Computed values

Calculations on α-TiCr2 (+1% strain along the [111] axis, no transverse cell relaxation) with r2SCAN meta-GGA (remark: without LO-TO splitting) yield a highest Γ-point phonon frequency of 402 cm⁻¹.
Calculations on K3HCl2 (P-3m1) (-0.75% uniaxial strain along [11-20]) with DFT (PBEsol) (remark: without LO-TO splitting) yield a highest Γ-point phonon frequency of 615 cm⁻¹.
Calculations on MgHfO3 (R-3) (lattice parameters set to CdHfO3 values) with r2SCAN+D3(BJ) (remark: without LO-TO splitting) yield a highest Γ-point phonon frequency of 606 cm⁻¹.
With r2SCAN meta-GGA, we obtain for B2 FeSi (remark: without LO-TO splitting) a highest Γ-point phonon frequency of 338 cm⁻¹. When FeSi (cubic, P213) is measured, the highest zone-centre phonon is 466 cm⁻¹ (single crystal, 20 K, infrared reflectivity with Kramers-Kronig analysis).